Within DFT (PBEsol), NdPd2Si2 in I4/mmm (+1.6% biaxial strain in the (001) plane) is found to have a volume of 17.5 Å³ per atom. Within DFT (PBE), HfZrN2 in P4/mmm is found to have a lowest optical phonon at the zone centre (negative if imaginary) of 166.2 cm⁻¹. CuAlS2 in R-3m was studied in PET-OMat-S (machine-learned potential), where its volume equals 18.9 Å³ per atom. When CuAlS2 (I-42d) is measured, the volume is 18.38 Å³/atom (diffraction). Within GFN1-xTB (tight binding), B20 CoSi in P213 is found to have a lowest optical phonon at the zone centre (negative if imaginary) of 165.5 cm⁻¹.